{"compound": "I5KLi3Tl", "space_group": "Cm", "method": "hybrid DFT (HSE06)", "calculated VBM–CBM gap [eV]": 4.45}
{"compound": "Ni3Zn", "space_group": "Pm-3m", "method": "PBEsol+DMFT", "calculated VBM–CBM gap [eV]": 0.00}
{"compound": "Be2Ge2P3Sb", "space_group": "C2", "method": "r²SCANh", "calculated VBM–CBM gap [eV]": 1.12}
{"compound": "O5SeTi3", "space_group": "P31m", "method": "HSE06+D3", "calculated VBM–CBM gap [eV]": 3.04}
{"compound": "AgGaSrZn2", "space_group": "I4mm", "method": "r²SCAN-L", "calculated VBM–CBM gap [eV]": 0.00}
{"compound": "chalcopyrite copper aluminium diselenide", "system": "+2% biaxial strain in the (100) plane", "method": "ωB97X", "calculated VBM–CBM gap [eV]": 6.70, "lab value": "unstrained CuAlSe2 (chalcopyrite, I-42d): band gap = 2.67 eV"}
{"compound": "Ca2GaSc3Te8", "space_group": "Pm", "method": "DFT (LDA)", "calculated VBM–CBM gap [eV]": 0.72}
{"compound": "gamma-iron disilicide", "system": "+1% biaxial strain in the (111) plane", "method": "DFT (LDA)", "calculated VBM–CBM gap [eV]": 0.00, "lab value": "unstrained FeSi2 (beta (orthorhombic), Cmce): band gap = 0.81 eV (single crystal, 70 K, optical transmission)"}
{"compound": "ordered Hf0.5Zr0.5Zn", "space_group": "Fm-3m", "method": "SOGGA", "calculated VBM–CBM gap [eV]": 0.00}
{"compound": "ScIrCoGa", "space_group": "F-43m", "method": "r²SCAN+SOC", "calculated VBM–CBM gap [eV]": 0.00}
{"compound": "InGaZnO4", "space_group": "R3m", "system": "+1.5% shear strain between [0001] and [11-20]", "method": "DFT (r2SCAN)", "calculated VBM–CBM gap [eV]": 1.72, "lab value": "unstrained InGaZnO4 (phase not stated): band gap = 3.4 eV"}
{"compound": "Sr2Ru4GaGeAs2", "space_group": "Amm2", "method": "vdW-DF-cx", "calculated VBM–CBM gap [eV]": 0.00}
{"compound": "RbFeS2", "space_group": "C2/c", "method": "hybrid DFT (HSE06)", "calculated VBM–CBM gap [eV]": 2.59}
{"compound": "Li7TaO6", "space_group": "R3", "system": "+2.4% uniaxial strain along [0001], other dimensions held", "method": "AM05", "calculated VBM–CBM gap [eV]": 4.44}
{"compound": "ordered Hg0.25Cd0.75S0.5Se0.5", "space_group": "Pmm2", "system": "on the lattice of HgMg3S2Se2", "method": "BLYP", "calculated VBM–CBM gap [eV]": 0.40}
{"compound": "cesium lead tribromide", "space_group": "R-3c", "system": "+1.5% biaxial strain in the (0001) plane", "method": "DFT (r2SCAN)", "calculated VBM–CBM gap [eV]": 2.28}